First-principles data

In2Te3 (space group R-3c, No. 167) was studied in HSE03, where its theoretical bandgap equals 0.00 eV. As measured, In2Te3 (α, F-43m) has a band gap of 1.1 eV (298 K). Within GGA-PBEsol, a (010) slab of Nb4Ni (space group Fmmm, No. 69) (film 6.4 angstroms in thickness) is found to have a theoretical bandgap of 0.00 eV. Within HSE, a (10-10) slab of Sc3PtGa5 (space group P-62m, No. 189) (film 11.4 angstroms in thickness) is found to have a theoretical bandgap of 0.00 eV. A (110) slab of V2MoMn (space group Fm-3m, No. 225) (film 8.3 angstroms in thickness) was studied in GGA-PBEsol, where its theoretical bandgap equals 0.00 eV. Within GGA-PBEsol, the (010) surface of Hf2NbAl (space group Cmcm) (4.9 Å film) is found to have a theoretical bandgap of 0.00 eV. The (11-20) surface of TiVN (space group P3m1) (4.3 Å film) was studied in HSE, where its theoretical bandgap equals 0.00 eV. Within r²SCAN, a (110)-cut slab of CaLaCuGa (ca. 10 Å thick, outermost calcium exchanged for strontium) is found to have a theoretical bandgap of 0.00 eV. A 2D form of HfTa2TiSe8 (space group Cm, No. 8) (1-layer) was studied in mBEEF, where its theoretical bandgap equals 0.00 eV. A (111) slab of delta-TiH2 (space group Fm-3m, No. 225) (film 7.6 angstroms in thickness) was studied in r²SCAN, where its theoretical bandgap equals 0.00 eV. Measurements on bulk TiH2 (Fm-3m) find a band gap of 0 eV (metallic, no gap). Within HSE, the (001) surface of LaAs2 (space group P21/c) (10.2 Å film) is found to have a theoretical bandgap of 0.73 eV. Within HSE06@PBE, BiTeCl (space group P63mc) is found to have a theoretical bandgap of 1.74 eV. In experiments on it, the band gap is 0.7 eV (polar hexagonal layered, optical spectroscopy). The (010) surface of cotunnite HfO2 (space group Pnma) (6.6 Å film) was studied in r²SCAN, where its theoretical bandgap equals 5.31 eV. As measured, bulk HfO2 (phase not stated) has a band gap of 5.65 eV (indirect). Within GGA-PBEsol, a (10-11) slab of ε-Fe3Ge (film 9.0 angstroms in thickness) is found to have a theoretical bandgap of 0.00 eV. Within HSE, a (010) slab of La3Au4Sn2 (space group C2/m, No. 12) (film 4.7 angstroms in thickness) is found to have a theoretical bandgap of 0.00 eV. Within r²SCAN, the (110) surface of Sr3Bi2O (space group Cmcm) (7.5 Å film) is found to have a theoretical bandgap of 0.00 eV. The (100) surface of Nb4Pt (space group Fmmm) (3.4 Å film) was studied in HSE, where its theoretical bandgap equals 0.00 eV. A (10-10) slab of Ta2AgAl3 (space group P63/mmc, No. 194) (film 13.4 angstroms in thickness) was studied in r²SCAN, where its theoretical bandgap equals 0.00 eV. Within r²SCAN, a (11-20) slab of ScO (space group R-3m, No. 166) (film 6.6 angstroms in thickness) is found to have a theoretical bandgap of 0.00 eV. Within revTPSS, the (001) surface of pyrite-type GeN2 (space group Pa-3) (9.4 Å film) is found to have a theoretical bandgap of 1.39 eV. A (001) slab of Ta2Mn (space group I4/mmm, No. 139) (film 19.3 angstroms in thickness) was studied in HSE03, where its theoretical bandgap equals 0.00 eV. CdHg3S4 (space group Amm2, No. 38) was studied in HSE, where its theoretical bandgap equals 0.60 eV. Within HSE, Li3SbO4 (space group P2/c, No. 13) is found to have a theoretical bandgap of 5.17 eV. Within HSEsol, a 2D form of HfSeTe (space group P21/m, No. 11) (1-layer) is found to have a theoretical bandgap of 0.45 eV. Within HSE, Ga5P3As2 (space group Cm, No. 8) is found to have a theoretical bandgap of 2.05 eV. As measured, GaAs0.4P0.6 (alloy, F-43m) has a band gap of 2.1 eV (300 K).